DFT results

- hexagonal lanthanum scandate in P63/mmc: MACE-MPA-0 (machine-learned potential) volume 15 A^3/atom [measured: LaScO3 (Pnma): volume = 13.31 Å³/atom (diffraction)]